crystal; symmetry; system; functional; remark; result; experiment
Ce2NiZrO6; Fm-3m; -; LDA+U; -; max. atomic spin moment ms 1.599 Bohr magnetons; -
FePO4; Cmcm; -1% biaxial strain in the (001) plane; GGA-PBE; -; "max. atomic spin moment ms 3.999 Bohr magnetons; strain energy Es 1.880 meV/atom; mean in-plane normal stress in the tension-positive convention -2.375 GPa"; FePO4 (Pnma): ordered moment 4.15 μB (for Fe, at 2 K, by neutron diffraction, on a powder)
MnSbSe2I; No. 12; AFM, alternating (001) planes; mBJ; -; max. atomic spin moment ms 4.291 Bohr magnetons; -
HgVLu; No. 42; (010) biaxial strain, ε = -2%; GGA-PBE; -; max. atomic spin moment ms 2.536 Bohr magnetons; -
AgGdOSe; No. 109; -; GGA-PBEsol; -; max. atomic spin moment ms 6.755 Bohr magnetons; -
BaSrFeBiO6; F-43m; at 8 GPa; HSE; not the ground state; max. atomic spin moment ms 3.101 Bohr magnetons; -
rhombohedral bismuth ferrite; No. 161; uniaxial strain ε = -3% along [1-100]; DFT-LDA; -; max. atomic spin moment ms 3.792 Bohr magnetons; unstrained BiFeO3 (rhombohedrally distorted perovskite, R3c): ordered moment 4.11 μB (single crystal, for Fe)
MnMg3O4; No. 12; uniaxial strain ε = +1.5% along [001]; HSE; -; max. atomic spin moment ms 4.225 Bohr magnetons; -
iron phosphorus trisulfide; No. 12; (001) biaxial strain, ε = +0.75%; HSEsol; -; max. atomic spin moment ms 3.561 Bohr magnetons; unstrained FePS3 (monoclinic layered, C2/m): ordered moment 4.52 μB (single crystal, for Fe, 2 K, single-crystal neutron diffraction)
InCoAg2F7; No. 74; -; PBE+U; -; max. atomic spin moment ms 2.800 Bohr magnetons; -
nickel orthotellurate; No. 146; -; PBE+U; -; max. atomic spin moment ms 1.790 Bohr magnetons; ordered moment 2.03 μB (for Ni, neutron powder diffraction)
SnAl3Co2; No. 227; -; GGA-PBE; -; max. atomic spin moment ms 0.000 Bohr magnetons; -
FeLiNa2F6; No. 164; -; HSEsol; -; max. atomic spin moment ms 4.322 Bohr magnetons; -
CuH4CoO4; No. 2; -; LDA+U; -; max. atomic spin moment ms 2.770 Bohr magnetons; -
H4MnO2BrCl; No. 8; -; PBE+U; -; max. atomic spin moment ms 4.647 Bohr magnetons; -
TiNiAl2; Fm-3m; at 4.5 GPa; LDA (VWN); doubtful; max. atomic spin moment ms 0.000 Bohr magnetons; -